Computed values

* 3R-MoTe$_2$, 2D sheet, layer count 2: DFT-PBE computed smallest direct gap 1.037 eV [measured: bulk MoTe2 (P63/mmc): smallest direct gap 1.06 eV (spectroscopic ellipsometry)]
* rutile GeO2 in P42/mnm, (100) surface, 8.9 Å film: DFT (LDA) computed smallest direct gap 2.184 eV [measured: bulk GeO2 (rutile, P42/mnm): band gap 4.68 eV (10 K, optical absorption)]
* rocksalt MgS(001) surface in Fm-3m, t$_{film}$ = 10.4 Å: DFT-PBEsol computed smallest direct gap 3.271 eV
* SrBaF$_2$I$_2$(010) surface in P2$_1$/m, t$_{film}$ = 9.1 Å: DFT-PBEsol computed smallest direct gap 4.229 eV
* AlGa$_2$P$_2$Sb, (11-20) surface slab, thickness: approx. 8 Å, indexing: ordered cell, substitution: As for outermost Sb: HSE06@PBE computed smallest direct gap 1.910 eV
* ordered Ge$_{0.2}$Si$_{0.8}$(100) surface in C2/m, 11.3 Å thick hydrogen-passivated film: DFT-PBEsol computed smallest direct gap 1.098 eV
* ilmenite-type TiZnO$_3$ in R-3: DFT-PBE computed smallest direct gap 3.064 eV [measured: band gap 3.06 eV]
* MoSeTe in P3m1, sheet, 2 layers: DFT (LDA) computed smallest direct gap 1.291 eV
* ZnSiSb$_2$(11-20) surface in R3m, t$_{film}$ = 8.6 Å: DFT-PBEsol (remark: doubtful: the gap is so narrow that the bands may be crossed or inverted) computed smallest direct gap 0.423 eV
* 24H-CdI2 in P3m1, sheet, 1 layer: PBE0@PBE computed smallest direct gap 4.341 eV [measured: CdI2 (P63mc): smallest direct gap 3.8 eV (at an unstated temperature, by optical reflectivity, on a single crystal)]
* MgO in Fm-3m, (001) surface, 12.5 Å film: DFT-PBEsol computed smallest direct gap 3.937 eV [measured: bulk MgO (Fm-3m): band gap 7.8 eV (direct)]
* Al$_2$NP(11-20) surface in R3m, t$_{film}$ = 3.4 Å: DFT-HSE06 computed smallest direct gap 3.737 eV
* ordered GaP$_{0.25}$As$_{0.75}$(010) surface in Cm, t$_{film}$ = 8.0 Å: HSE06@PBE computed smallest direct gap 1.947 eV [measured: GaP0.25As0.75 (alloy, F-43m): band gap 1.72 eV (film, photoluminescence)]
* Cu2SO4 in Fddd, sheet, 3 layers: vdW-DF2 computed smallest direct gap 1.432 eV
* AlGaLa$_2$O$_6$(11-20) surface in R-3, t$_{film}$ = 5.4 Å: DFT (LDA) computed smallest direct gap 3.409 eV
* ZnHgCdTe$_3$(010) surface in Cm, t$_{film}$ = 4.6 Å: HSE06@PBE computed smallest direct gap 2.437 eV